Simulation summary

* Cu Σ5(310) grain boundary co-doped with Ni and Zr: VASP (PBEsol) work of separation 3.91 J m⁻², grain boundary segregation energy -1.11 eV per solute, embrittling energy -0.655 eV per solute
* LiYCu2P2 (No. 164), (0001)-oriented surface, another cut: r2SCAN surface energy γ 0.79 J m⁻²
* Fe3GaAlB3 (No. 63): r2SCAN maximum on-site magnetic moment 1.65 μB, magnetisation μ0M 0.00 T, magnitude of the spin polarisation of the Fermi-level density of states 0.0 %, energy change from FM to the most stable non-FM ordering -13 meV per magnetic atom
* CoGeAs (Pmn21): r2SCAN (remark: the magnetic order is undecided) maximum on-site magnetic moment 0.34 μB, magnetisation μ0M 0.06 T, magnitude of the spin polarisation of the Fermi-level density of states 18 %, energy change from FM to the most stable non-FM ordering 1 meV per magnetic atom
* germanium monosulfide (GeS) (No. 29): r2SCAN+D4 ρ_calc 3.72 g/cm^3, ΔE vs. competing phases 69 meV atom⁻¹ [lab value: GeS (amorphous): density 3.31 g/cm³ (red-brown form, specific gravity)]
* CsPaO3 (No. 221): HSE06 calculated direct gap Eg^dir 4.92 eV
* three-coordinated O vacancy next to the Si dopant in ZrO2 (Δμ(O) = −3 eV): VASP (HSE06 single points, Freysoldt) first-electron thermal trap depth below the CBM 1.20 eV, relaxation energy for the first trapped electron 0.942 eV, photoionization energy of the first trapped electron 2.14 eV, binding energy (BE) 0.896 eV
* Ni4BiSb3 (No. 187), (0001)-oriented surface: RPBE ΔE_H (RPBE) -0.15 eV, *CH3 adsorption energy ΔE from RPBE 0.92 eV, RPBE adsorption energy of H relative to that of CH3 -1.07 eV
* NiZrS2 (No. 156): HSE06 magnetic moment per atom 0.00 μB per atom
* BaSn(BO3)2 (No. 148), neutral missing O atom: r2SCAN change in net magnetic moment per vacancy 0.00 μB
* CuRhO2 (P63/mmc), interstitial H: r2SCAN, against HSE06's band edges donor level below the CBM 1.78 eV, min(ET − EV, EC − ET) for the deepest defect level 0.47 eV
* cubic sodium selenoantimonate: r2SCAN+rVV10 volume 25.6 Å³/atom [lab value: volume 26.38 Å³/atom (diffraction)]